formula & space group & system & method & remark & result & observed \\
\hline
CdMg₃STe₃ & Pmm2 & - & MACE-MPA-0 (machine-learned potential) & - & formation energy -0.90 eV per atom & - \\
In₂SeS & Cm & isolated sheet, 2-layer slab & SevenNet-l3i5+D3(BJ) (machine-learned potential) & - & cleavage energy 0.27 J/m² & - \\
ZrTiSi₂ & Pmc2₁ & (010) face, 5.2 Å thin film & DFT (PBE) & - & surface energy 2.25 J/m² & - \\
VCrMo2N4 & P-3m1 & (11-20) surface, 5.6 Å film & DFT (PBE) & doubtful & density of states within about 0.2 eV of the Fermi level 0.684 states/eV per atom & - \\
Cu2InAlO4 & P-3m1 & neutral Al-on-In antisite, 32-atom cell, from the pure elements & DFT (LDA) & - & formation energy -4.57 eV & - \\
AgBiS2 & R-3m & (11-20) surface, 8.0 Å film & r²SCAN+rVV10 & - & calculated band gap 1.01 eV & bulk AgBiS2 (alloy, Fm-3m): band gap = 0.79 eV (photothermal deflection spectroscopy) \\
ReMoO6 & - & sheet & AM05 & doubtful & work function 6.40 eV & - \\
LiZn₃ & P6₃/mmc & (0001) face, 8.6 Å thin film & r²SCAN+D4 & doubtful & work function 4.23 eV & - \\
Fe2SSe & P4mm & - & rev-vdW-DF2 & - & density of states within about 0.2 eV of the Fermi level 0.632 states/eV per atom; mean Fermi velocity 2.733 10⁵ m/s & - \\
K₄ZnP₂ & R3̄m & - & PW91 & doubtful: it includes the strain energy of another functional's geometry & formation energy -0.44 eV per atom & - \\
Ba3SrZr2O8 & Amm2 & - & SevenNet-0 (machine-learned potential) & - & formation energy -3.08 eV per atom & - \\
skippenite (Bi₂Se₂Te) & R3̄m & isolated sheet, 2-layer slab & LDA (VWN) & - & hole mass (harmonic mean over directions) 0.276 m_e & - \\